DFT results

According to r²SCAN, Al4CuNiCo2 (space group P4mm) has a theoretical energy gap of 0.00 eV. At the HSE06 level, the (100) surface of Cd3Zn2Se2Te3 (space group Imm2) (6.5 Å film) shows a theoretical energy gap of 2.08 eV. According to vdW-DF3-opt2, elemental tantalum (Ta) (space group Im-3m) has a theoretical energy gap of 0.00 eV. When it is measured, the band gap is 0 eV (a metal, no gap). At the HSE06 level, In2Ti5Sb(100) surface (space group I4/mmm) (t_film = 6.2 Å) shows a theoretical energy gap of 0.00 eV. According to GW (G0W0 from r²SCAN), a sheet of CoI3 (space group R-3) (N = 3 layers) has a theoretical energy gap of 2.28 eV. At the HSEsol level, La2IrPd (space group P4/mmm) shows a theoretical energy gap of 0.00 eV. According to HSE06, CrMo4V8(100) surface (space group C2/m) (t_film = 8.5 Å) has a theoretical energy gap of 0.00 eV. At the HSE06 level, PtZnLa2O6(11-20) surface (space group R-3) (t_film = 11.4 Å) shows a theoretical energy gap of 2.21 eV. According to PBEsol+DMFT, a sheet of Sn3V2S10 (space group C2/m) (thickness 1 layer) has a theoretical energy gap of 0.00 eV. According to HSE06, Cu3Au-type Ni3Mn(311) surface (t_film = 4.2 Å) has a theoretical energy gap of 0.00 eV. In the lab, bulk Ni3Mn (ordered fcc, Pm-3m) shows a band gap of 0 eV (metallic, no gap). At the RS-DDH level, Lu3ScC2F4 (space group Cm) shows a theoretical energy gap of 2.14 eV. According to PBEsol+DMFT, TiVO4 (space group I41md) has a theoretical energy gap of 0.00 eV. At the PBEsol level, Co2MoTi3Si3(010) surface (space group Amm2) (t_film = 16.1 Å) shows a theoretical energy gap of 0.00 eV. At the HSE06 level, Au2Ca4Ge (space group R-3m) shows a theoretical energy gap of 0.00 eV. At the SOGGA level, stishovite (silicon(IV) oxide) shows a theoretical energy gap of 5.34 eV. In experiments on SiO2 (P42/mnm), the optical gap is 8.75 eV (single crystal, 290 K, optical absorption threshold). At the HSE03 level, the (110) surface of Ni2CuAl3 (space group P4/mmm) (8.2 Å film) shows a theoretical energy gap of 0.00 eV. According to HSE12s, AlCo2Zr (space group Pm-3m) has a theoretical energy gap of 0.00 eV. At the mBEEF level, PbCs2Cl2At2(100) surface (space group I4/mmm) (t_film = 14.1 Å) shows a theoretical energy gap of 2.58 eV. At the HSE06 level, a (001) film of Pd2Ni (about 12 Å thick ({110} on the underlying cubic axes), with Rh for the outermost Pd) shows a theoretical energy gap of 0.00 eV. At the HSE06 level, Pd2Te3(10-11) surface (space group R-3c) (t_film = 8.6 Å) shows a theoretical energy gap of 0.00 eV. According to HSE06+D3, PbZnSeTe (space group P3m1) has a theoretical energy gap of 0.79 eV. At the LDA level, the (10-10) surface of V2W (space group P-3m1) (14.7 Å film) shows a theoretical energy gap of 0.00 eV. According to r²SCAN+D3(BJ)-ATM, Zn2Pd6B(111) surface (space group Fm-3m) (t_film = 18.3 Å) has a theoretical energy gap of 0.00 eV. According to r²SCAN, monoclinic copper germanium sulphide (space group Cc) has a theoretical energy gap of 0.45 eV. Experiment gives it a band gap of 1.59 eV (exciton photoluminescence). According to r²SCAN, the (110) surface of YScZnIn (space group F-43m) (7.5 Å film) has a theoretical energy gap of 0.00 eV. According to BEEF-vdW, CuIrLaCa (space group Amm2) has a theoretical energy gap of 0.00 eV. According to HSE06, KNaZnO2 (space group C2/c) has a theoretical energy gap of 3.40 eV. At the r²SCAN level, Ag2Al2TeSe3 (space group C2) shows a theoretical energy gap of 1.68 eV. At the r²SCAN+rVV10 level, AlCuMg2 (space group P4mm) shows a theoretical energy gap of 0.00 eV. According to B3PW91, BaO (space group P4/nmm) has a theoretical energy gap of 5.13 eV. Experiment gives BaO (Fm-3m) a band gap of 4.2 eV (single crystal). At the HSE12s+SOC level, the (10-10) surface of ReO3 (space group P6/mmm) (15.4 Å film) shows a theoretical energy gap of 0.00 eV. Experiment gives bulk ReO3 (Pm-3m) a band gap of 0 eV (a metal, no gap). At the r²SCAN level, ordered Hf0.5Zr0.5As0.5P0.5(11-20) surface (space group P-3m1) (t_film = 5.5 Å) shows a theoretical energy gap of 0.00 eV.